Calculated properties

- Ti3C2Cr (space group P63/mmc): GGA-PBEsol density of states within about 0.4 eV of the Fermi level 0.567 states/eV per atom, spin polarisation near the Fermi level 4.48 %, largest spin moment on one atom 2.165 μB
- cubic CdTe, +1% uniaxial strain along [001]: LDA energy relative to the unstrained cell 0.036 meV/atom, uniaxial stress, positive in tension 0.286 GPa
- ordered In0.5Ga0.5P0.5Sb0.5 (space group P3m1, trigonal): LDA volume 26.7 Å³ per atom
- CuAl (space group P-6m2, hexagonal): rVV10 volume 13.8 Å³ per atom; vs measured: CuAl (C2/m): volume 14.03 Å³/atom (diffraction)
- ordered Zr0.5Hf0.5O2 (space group P-4m2, tetragonal), at 3 GPa: r²SCAN electron effective mass 0.87 electron masses
- LaCu2 (space group P6/mmm): MACE-MPA-0 (machine-learned potential) volume 21.1 Å³ per atom; vs measured: volume 20.76 Å³/atom (diffraction)
- Bi3SbS3Te3 (space group R3m, rhombohedral): SevenNet-0+D3(BJ) (machine-learned potential) formation energy -0.31 eV per atom
- Mg2AsBr (space group R3m, rhombohedral): PET-MAD-S 1.6 (machine-learned potential) volume 28.7 Å³ per atom
- L12 FeNi3 (space group Pm-3m), +1.5% uniaxial strain along [001], other dimensions held: r²SCAN magnetic moment 1.33 μB per atom; vs measured: unstrained FeNi3 (Pm-3m): saturation moment per atom 1.183 μB (magnetic induction)
- GeO, sheet: GGA-PBE ionization energy 5.33 eV
- ZrCl4 (space group P2/c, monoclinic), +2.4% uniaxial strain along [100], other dimensions held: PBE+D3(BJ) (remark: without LO-TO splitting) highest zone-center phonon 394 cm⁻¹
- Ruddlesden-Popper Sr2SnO4 (space group I4/mmm, tetragonal), +2.4% biaxial strain in the (100) plane: HSE06@PBE calculated band gap 4.19 eV; vs measured: unstrained Sr2SnO4 (Cmce): optical gap 4.6 eV (roughly, at an unstated temperature, by optical absorption)
- Ti2IrNiSi2 (space group Pmn21, orthorhombic), +3% biaxial strain in the (100) plane, other dimensions held: r²SCAN density of states within about 0.4 eV of the Fermi level 0.636 states/eV per atom, energy relative to the unstrained cell 32.86 meV/atom, mean in-plane stress, positive in tension 12.15 GPa
- WRe (space group Cmmm, orthorhombic), -2% biaxial strain in the (100) plane: EAM (force field) energy relative to the unstrained cell 18.12 meV/atom, mean in-plane stress, positive in tension -9.714 GPa
- CoRu2Si6 (space group P-3m1, trigonal): PET-OMat-S (machine-learned potential) volume 14.5 Å³ per atom
- PrCr2Sb (space group I41/amd, tetragonal): GGA-PBE formation energy 0.21 eV per atom
- wurtzite InAs (space group P63mc), -1.5% biaxial strain in the (0001) plane: PET-OMAD-S (machine-learned potential) (remark: without LO-TO splitting) highest zone-center phonon 215 cm⁻¹; vs measured: InAs (P63mc): highest zone-centre phonon 217.2 cm⁻¹ (nanostructure, 78 K, Raman scattering)
- Sr2MnO4 (space group I4/mmm): WC largest spin moment on one atom 2.529 μB; vs measured: ordered moment 2.42 μB (K2NiF4 type, for Mn, along c, neutron diffraction)
- CdTiH3F3 (space group Pmmm, orthorhombic), -2.4% uniaxial strain along [010]: GGA-PBEsol magnetic moment 0.05 μB per atom
- CuSe2NbO7 (space group Cmcm, orthorhombic): PBE+D3(BJ) formation energy -1.27 eV per atom
- Mo2SSe3, sheet, -3% uniaxial strain along a shortest lattice vector: GGA-PBE (remark: doubtful) electron affinity 3.70 eV
- MgMn2O4 (space group Fd-3m): LDA volume 9.4 Å³ per atom; vs measured: MgMn2O4 (I41/amd): volume 10.88 Å³/atom (diffraction)
- ordered Hf0.5Zr0.5S2, two-dimensional crystal: HSE06@PBE ionization energy 6.84 eV
- TiSnS4 (space group P3m1, trigonal), -2.25% uniaxial strain along [11-20]: PBE+D3(BJ) lattice constant a 3.523 Å, lattice constant c 11.54 Å, density 4.005 g/cm³, mean distance to the nearest neighbour 2.481 Å, shortest distance from Sn to its first shell of neighbours 2.530 Å, longest distance from Sn to its first shell of neighbours 2.552 Å
- ScInGa2Al2N6 (space group Cm, monoclinic), +0.5% biaxial strain in the (100) plane: MACE-MPA-0 (machine-learned potential) volume 12.5 Å³ per atom
- MgZnO2 (space group R3m), +2.4% biaxial strain in the (0001) plane: PBE0@PBE calculated band gap 4.09 eV; vs measured: Mg0.5Zn0.5O (alloy): band gap 4.5 eV (film)
- HfSi2O6 (space group C2, monoclinic), +1.6% biaxial strain in the (001) plane: GGA-PBE hole mass (harmonic mean over directions) 2.677 m_e, energy relative to the unstrained cell 1.416 meV/atom, mean in-plane stress, positive in tension 1.125 GPa
- Sn5Si6 (space group C2/c), at 6 GPa: GGA-PBE density of states within about 0.4 eV of the Fermi level 0.431 states/eV per atom
- Mg5Co9P7 (space group P-6, hexagonal), -2% uniaxial strain along [0001]: GGA-PBE (remark: doubtful: the cell isn't fully relaxed) density of states within about 0.4 eV of the Fermi level 0.673 states/eV per atom, energy relative to the unstrained cell 2.596 meV/atom, uniaxial stress, positive in tension -3.055 GPa
- L12 TiPd3 (space group Pm-3m, cubic): GGA-PBE volume 15.1 Å³ per atom; vs measured: volume 13.94 Å³/atom (diffraction)
- Cr2O3 (space group R-3c, rhombohedral), +1% biaxial strain in the (11-20) plane, other dimensions held: GGA-PBEsol electron effective mass 1.86 electron masses
- SiO2 (space group C2221, orthorhombic): GGA-PBE calculated band gap 5.52 eV; vs measured: SiO2 (phase not stated): band gap 9.0 eV (300 K)